First-principles data

Z phase (TaCrN) | MACE-MPA-0 (machine-learned potential) | average volume per atom: 11.2 Å^3/atom
2H-CuGaO2 (space group P63/mmc) | DFT (PBEsol) | average volume per atom: 10.9 Å^3/atom [observed: CuGaO2 (R-3m): volume = 11.32 Å³/atom (diffraction)]
BaAlAgGe2 (space group I-4m2) | DFT-LDA (remark: doubtful: it includes the strain energy of another functional's geometry) | E_form: -0.40 eV/atom
AlB2P3 (space group P3m1, no. 156) | SOGGA (remark: without LO-TO splitting) | top zone-centre optical mode: 746 1/cm
CoRh2Ni intermetallic (space group I-4m2, no. 119), on the lattice of CoRh2Pt | DFT (PBEsol) | frequency of the lowest Γ-point optical mode (negative values denote imaginary frequencies): 133.2 1/cm
Rb2HfCl2Br4 (space group C2/m, no. 12) | DFT (r2SCAN) | orientationally averaged electronic relative permittivity εr,∞: 3.007 | n_avg (long-wavelength limit, mean over directions): 1.734
Al3GaC2O2 (space group Fmm2, no. 42), -0.8% uniaxial strain along [010] | PET-OMAD-S (machine-learned potential) | average volume per atom: 11.3 Å^3/atom
Au4ZrS4 (gold zirconium sulfide) (space group I-42m, no. 121) | HSE12s | computed bandgap energy: 0.83 eV
MgZr3N (magnesium zirconium nitride) (space group Pmmm, no. 47), -1.2% biaxial strain in the (100) plane | DFT (PBEsol) (remark: without LO-TO splitting) | top zone-centre optical mode: 610 1/cm
SnSTe (space group I212121), -3% uniaxial strain along [100] | DFT (r2SCAN) | E(ε) − E(0): 1.757 meV atom⁻¹ | uniaxial stress (tension positive): -0.530 GPa
wurtzite CdTe (space group P6_3mc, no. 186), +2% biaxial strain in the (11-20) plane | Stillinger-Weber (force field) (remark: without LO-TO splitting) | top zone-centre optical mode: 166 1/cm [observed: unstrained CdTe (F-43m): highest zone-centre phonon = 141 cm⁻¹ (Raman scattering)]
BaMgGaSn2 (space group I-4m2) | DFT (PBEsol) | E_form: -0.45 eV/atom